Simulation summary

Task: estimate the HISS+SOC result for ClOTl3 (space group C2/m).
Answer: calculated minimum vertical band gap 1.333 eV

When WSSe (alloy, P63/mmc) is measured, the optical gap is 1.77 eV (1 layer, micro-photoluminescence peak).
Q: What does r2SCAN+D3(BJ) give for WSSe (space group P-6m2) (+3.6% shear strain between [1-100] and [0001])?
A: The calculated minimum vertical band gap is 0.972 eV.

Task: estimate the WC result for Al3As2Sb (space group I-4m2).
Answer: calculated minimum vertical band gap 1.072 eV

Task: estimate the r2SCANh result for CaSnO3 (space group Cmcm).
Answer: calculated minimum vertical band gap 4.186 eV

Task: estimate the HSE result for BiO6SbSr (space group P312).
Answer: calculated minimum vertical band gap 3.444 eV

Task: estimate the SCAN+rVV10 result for AlAsIn3P3 (space group Amm2) (-2.4% equibiaxial strain in (010)).
Answer: calculated minimum vertical band gap 1.337 eV

Measurements on LiO3V (C2/c) find a band gap of 3.1 eV (powder, 295 K, diffuse reflectance).
Task: estimate the HSE result for LiO3V (space group Cm).
Answer: calculated minimum vertical band gap 4.505 eV

Q: What does HSE give for AlBGa4Sb6 (space group P3m1) (remark: doubtful)?
A: The calculated minimum vertical band gap is 0.290 eV.

Task: estimate the r2SCANh result for BaBi4Cs4Sr3 (space group I-42m) (+0.8% equibiaxial strain in (001)).
Answer: calculated minimum vertical band gap 1.505 eV

Measurements on unstrained CaO (Fm-3m) find a smallest direct gap of 7.08 eV (assigned to Γ though others put the least direct gap at X, at an unstated temperature).
Q: What does DD-RSH-CAM give for CaO (-3% biaxial (111) strain at constant perpendicular cell length)?
A: The calculated minimum vertical band gap is 7.324 eV.

Q: What does PBEsol+D4 give for Li6OTe2 (space group P-3m1)?
A: The calculated minimum vertical band gap is 1.504 eV.

Q: What does AM05 give for Al2InP3 (space group Imm2) (at 1 GPa)?
A: The calculated minimum vertical band gap is 1.585 eV.

Q: What does WC give for BaO6PdSe2 (space group C2/c)?
A: The calculated minimum vertical band gap is 1.909 eV.

Task: estimate the HSE06+D3 result for Zr3S2Se4 (space group R3) (+1% uniaxial strain along [0001]).
Answer: calculated minimum vertical band gap 1.915 eV, energy relative to the unstrained structure 0.080 meV atom⁻¹ and stress along the uniaxial loading direction (positive for tension) 0.206 GPa

As measured, unstrained OZn (P63mc) has a band gap of 3.37 eV (300 K).
Q: What does HSE give for OZn (space group P3m1) (-1.2% equibiaxial strain in (0001))?
A: The calculated minimum vertical band gap is 2.428 eV, the energy relative to the unstrained structure is 2.756 meV atom⁻¹ and the mean in-plane stress σ∥ (positive = tensile) is -3.097 GPa.

Task: estimate the r2SCANh result for Al2NP (space group P3m1) (+0.5% equibiaxial strain in (0001)).
Answer: calculated minimum vertical band gap 0.801 eV

Q: What does rMS-RPBEl give for Mg3N4SnSr (space group Cm) (+2.25% biaxial (001) strain at constant perpendicular cell length)?
A: The calculated minimum vertical band gap is 0.945 eV.

Q: What does LDA give for Mg2O3Zn (space group I4/mmm) ([110] axis strained by +2.4%, remaining dimensions unchanged)?
A: The calculated minimum vertical band gap is 3.171 eV.

Task: estimate the HSE result for RuTeTi (space group F-43m) (at the lattice parameters of ZrRuTe).
Answer: calculated minimum vertical band gap 1.268 eV

Task: estimate the B3LYP+SOC result for Cd5Te6Zn (space group P3m1).
Answer: calculated minimum vertical band gap 1.455 eV

Q: What does HSE give for LiTiPdIn (space group F-43m)?
A: The calculated minimum vertical band gap is 1.379 eV and the hole conductivity effective mass (directional harmonic mean) is 0.814 m_e.

Q: What does DD-RSH-CAM give for LiPbRhTi (space group F-43m)?
A: The calculated minimum vertical band gap is 1.814 eV.

Task: estimate the r2SCAN+SOC result for Cu3Sc3Se8Si (space group P-4).
Answer: calculated minimum vertical band gap 1.544 eV

Task: estimate the HSE result for NaLi3Sr2Se4 (space group Cm).
Answer: calculated minimum vertical band gap 3.844 eV